Simulation summary

CsInMn2F10 (Pmma) by PBE+U → cell volume per atom 14.6 A^3/atom
SnGe2N4 (R3m) by PBEsol → cell volume per atom 11.1 A^3/atom
HfZr2N3 (P-3m1), +2.4% uniaxial strain along [11-20] by PET-OMAD-S (machine-learned potential) → cell volume per atom 11.8 A^3/atom
Ba2SnTiO6 (P4/mmm) by AM05+U → cell volume per atom 13.6 A^3/atom
Mg2InVO6 (Cc), +3% biaxial strain in the (001) plane by PET-OMAD-S (machine-learned potential) → cell volume per atom 12.2 A^3/atom
MgZn3O4 (Cm), (100) biaxial strain, ε = -2.4% by PBEsol → cell volume per atom 11.5 A^3/atom
MgGeO3 (C2/m), -2% biaxial strain in the (001) plane by MACE-MPA-0 (machine-learned potential) → cell volume per atom 11.0 A^3/atom [experimental value: unstrained MgGeO3 (C2/c): volume 10.88 Å³/atom (293 K, diffraction)]
K5AgTe3 (P-62m) by PBEsol → cell volume per atom 42.5 A^3/atom
cubic SbNa3 by r2SCAN → cell volume per atom 25.9 A^3/atom [experimental value: SbNa3 (P63/mmc): volume 29.48 Å³/atom (diffraction)]
InAlP2 (F-43m) by PET-OMAD-S (machine-learned potential) → cell volume per atom 22.8 A^3/atom
V (Im-3m) by r2SCAN → cell volume per atom 13.3 A^3/atom [experimental value: volume 13.82 Å³/atom (diffraction)]
B-Ta2O5 by r2SCAN → cell volume per atom 12.0 A^3/atom [experimental value: Ta2O5 (Pmmm): volume 12.73 Å³/atom (diffraction)]
Sc2Ge2Te5 (P-3m1) by rVV10 → cell volume per atom 29.8 A^3/atom
TaW2MoSe8 (Pmm2), (010) biaxial strain, ε = -1% by GFN1-xTB (tight binding) → cell volume per atom 18.5 A^3/atom
NbMo3S7Se (P3m1), at 8 gigapascals by GFN1-xTB (tight binding) → cell volume per atom 15.7 A^3/atom
ScAlO3 (C2/m), -1.5% biaxial strain in the (001) plane by rigid-ion Morse (force field) → cell volume per atom 10.2 A^3/atom [experimental value: unstrained ScAlO3 (Pnma): volume 9.30 Å³/atom (293 K, diffraction)]